When GdO6RhSr3 in R-3c is calculated with HSE06, the calculated Eg^dir is 4.03 eV.
We ran HSE06 on TlTiSbO6 in P312 and found that its calculated Eg^dir is 3.21 eV and its calculated fundamental gap including spin–orbit effects is 2.95 eV.
When Ba3O7Ru in P4/mbm is calculated with HSE06, the calculated Eg^dir is 0.50 eV.
We ran HSE06 on B2Li2Se5 in C2/c and found that its calculated Eg^dir is 2.70 eV and its calculated fundamental gap including spin–orbit effects is 2.46 eV.
Experimentally, RuSbTe (P21/c) has a band gap of 0.5 eV. We ran HSE06 on arsenopyrite-type RuSbTe in P21/c and found that its calculated Eg^dir is 1.28 eV and its calculated fundamental gap including spin–orbit effects is 1.08 eV.
When AlBr4Sb2Se2 in P-1 is calculated with HSE06, the calculated Eg^dir is 1.75 eV.
When F4NaSm in P1 is calculated with HSE06 (remark: 4f levels left out), the calculated Eg^dir is 9.64 eV.
We ran HSE06 on Cd4S5Zn in I-4m2 and found that its calculated Eg^dir is 2.28 eV and its calculated fundamental gap including spin–orbit effects is 2.25 eV.
As measured, C3Ca2Na2O9 (Amm2) has an optical gap of 6.05 eV (powder, UV cutoff edge in diffuse reflectance). We ran HSE06 on C3Ca2Na2O9 in Amm2 and found that its calculated Eg^dir is 6.72 eV.
We ran HSE06 on InS3Si in R-3 and found that its calculated Eg^dir is 2.96 eV, its calculated fundamental gap including spin–orbit effects is 2.49 eV, its density is 3.24 g/cc and its formation energy ΔEcp relative to the most competing phases is 43 meV/atom.
We ran r2SCAN on HgZn4Se4S in Imm2 and found that its calculated Eg^dir is 1.30 eV.
We ran r2SCAN+U+rVV10 on Mn2SiO4 in Pnma and found that its calculated Eg^dir is 2.74 eV.